Simulation summary

We ran GGA-PBEsol on ordered Mg0.2Cd0.2Zn0.6Te [Imm2] and found that its volume per atom is 30 Å³ per atom.
When BaGe3TeSe3 [Cm] is calculated with PET-OMat-S (machine-learned potential), the volume per atom is 29 Å³ per atom.
We ran PET-OMat-S (machine-learned potential) on Ir4CoRu4 intermetallic [Imm2] and found that its volume per atom is 14 Å³ per atom.
When ScBiO3 [P21/c] is calculated with r2SCAN+rVV10, the volume per atom is 14 Å³ per atom. Measurements on ScBiO3 (C2) find a volume of 13.73 Å³/atom (diffraction).
We ran GGA-PBEsol on BaMgAu intermetallic [P-62m] and found that its volume per atom is 28 Å³ per atom.
We ran BLYP on Sr2Ni3 intermetallic [Immm] and found that its volume per atom is 22 Å³ per atom.
When Cs2TcFCl5 [I4mm] is calculated with GGA-PBEsol, the volume per atom is 28 Å³ per atom.
We ran r²SCAN on ordered KAuSe1.75S0.25 [Imm2] and found that its volume per atom is 28 Å³ per atom.
We ran SevenNet-l3i5 (machine-learned potential) on scheelite LaNbO4 and found that its volume per atom is 15 Å³ per atom. In the lab, LaNbO4 (C2/c) shows a volume of 13.85 Å³/atom (diffraction).
When Ti12Cu3Ni intermetallic [I4/mmm] is calculated with GGA-PBEsol, the volume per atom is 15 Å³ per atom.
When BeZnCuGaS4 [I-4] is calculated with HSE, the volume per atom is 18 Å³ per atom.
We ran GGA-PBEsol on ordered FeCo2In0.25Ga0.75 [Pm-3m] and found that its volume per atom is 12 Å³ per atom.
When GdCu intermetallic [Pm-3m] is calculated with GGA-PBEsol, the volume per atom is 20 Å³ per atom. Experimentally, it has a volume of 21.47 Å³/atom (diffraction).
When Al3GaS4F4 [P3m1] is calculated with r2SCAN+D3(BJ), the volume per atom is 19 Å³ per atom.
We ran r²SCAN on AuIn2 intermetallic [I4/mcm] and found that its volume per atom is 22 Å³ per atom. In experiments on AuIn2 (Fm-3m), the volume is 22.91 Å³/atom (diffraction).
We ran GGA-PBEsol on MgHf2S4 (magnesium hafnium sulfide) [C2/m] and found that its volume per atom is 19 Å³ per atom.
When MgRuCo2C (magnesium ruthenium cobalt carbide) [P4/mmm] is calculated with GGA-PBEsol, the volume per atom is 11 Å³ per atom.
When CoCu5Al intermetallic [I4mm] is calculated with EAM (force field), the volume per atom is 12 Å³ per atom.
We ran HISS on Zr6N6Te2S [P-31m] and found that its volume per atom is 16 Å³ per atom.
We ran GGA-PBEsol on ordered Ta1.5Nb0.5SnO6 [P1] and found that its volume per atom is 13 Å³ per atom.
When CdHg6SeTe4S2 [Cm] is calculated with CAM-B3LYP, the volume per atom is 32 Å³ per atom.
We ran DFT-LDA on Ga4BiSb3 (gallium bismuth antimonide) [P-43m] and found that its volume per atom is 29 Å³ per atom.
We ran GGA-PBEsol on CoCuAgAl2 [Cmcm] and found that its volume per atom is 14 Å³ per atom.
We ran GGA-PBEsol on FePd3Ni2 intermetallic [P2/m] (remark: doubtful: it relaxed to a cell whose proportions differ from the given one's by over 8%) and found that its volume per atom is 13 Å³ per atom.
When La2Pd6Sn intermetallic [P-3m1] is calculated with PET-OMAD-S (machine-learned potential), the volume per atom is 20 Å³ per atom.
When Co10Ni5Pt [Immm] is calculated with EAM (force field), the volume per atom is 11 Å³ per atom.
When HfCoNiIn [F-43m] is calculated with PET-OMat-S (machine-learned potential), the volume per atom is 15 Å³ per atom.
We ran GGA-PBEsol on NaLi2Ba3SbBi2 [Amm2] and found that its volume per atom is 33 Å³ per atom.
We ran r2SCAN+SOC on Ti2Ta2Zn intermetallic [Fmmm] and found that its volume per atom is 17 Å³ per atom.
When Pt2Se3Te [P21/m] is calculated with rVV10, the volume per atom is 23 Å³ per atom.
We ran MACE-MPA-0 (machine-learned potential) on Nb12Al5SiC6 [P-62m] and found that its volume per atom is 15 Å³ per atom.
When TaPt [Pmma] is calculated with SevenNet-0 (machine-learned potential), the volume per atom is 17 Å³ per atom.